First-principles data

According to PBE+D3(BJ), tetragonal AlBAs2 (space group P-4m2) has a volume per atom of 18.0 Å^3/atom.
According to PET-OMat-S (machine-learned potential), Li2O (space group Fm-3m) has a volume per atom of 8.3 Å^3/atom. Measurements on Li2O (Fm-3m) find a volume of 8.22 Å³/atom (diffraction).
At the PET-OMat-S (machine-learned potential) level, half-Heusler ZrCoSb (space group F-43m) shows a volume per atom of 18.9 Å^3/atom.
According to PBE+D4, zinc-blende aluminium arsenide (space group F-43m) ((110) plane strained biaxially by -2.4%) has a volume per atom of 22.0 Å^3/atom. In experiments on unstrained AlAs (F-43m), the volume is 22.67 Å³/atom (diffraction).
At the DFT (LDA) level, inverse perovskite barium lithium fluoride shows a volume per atom of 12.0 Å^3/atom.
At the DFT (r2SCAN) level, zinc-blende indium monophosphide (space group F-43m) ((111) plane strained biaxially by -1%) shows a volume per atom of 25.3 Å^3/atom. In the lab, unstrained InP (F-43m) shows a volume of 25.03 Å³/atom (diffraction).
According to DFT (LDA), berndtite (stannic sulfide) (space group P-3m1) ((0001) plane strained biaxially by +1%) has a volume per atom of 21.9 Å^3/atom.
According to DFT-PBE, rock-salt titanium(III) nitride (under 6 GPa) has a volume per atom of 9.4 Å^3/atom. Experimentally, TiN (Fm-3m) at ambient pressure has a volume of 9.51 Å³/atom (diffraction).
According to PET-OMAD-S (machine-learned potential), trigonal SrAl2Si2 (space group P-3m1) has a volume per atom of 22.1 Å^3/atom.
At the DFT (LDA) level, rhombohedral ZnTe (zinc telluride) (space group R3m) shows a volume per atom of 27.1 Å^3/atom. In experiments on ZnTe (F-43m), the volume is 28.22 Å³/atom (diffraction).
At the DFT-PBEsol level, hexagonal Na3Sb (space group P63/mmc) (+2% biaxial strain in the (0001) plane) shows a volume per atom of 29.8 Å^3/atom. As measured, unstrained Na3Sb (P63/mmc) has a volume of 29.48 Å³/atom (diffraction).
According to PBEsol+D3, NaCl-type sodium iodide has a volume per atom of 31.4 Å^3/atom. When it is measured, the volume is 33.90 Å³/atom (diffraction).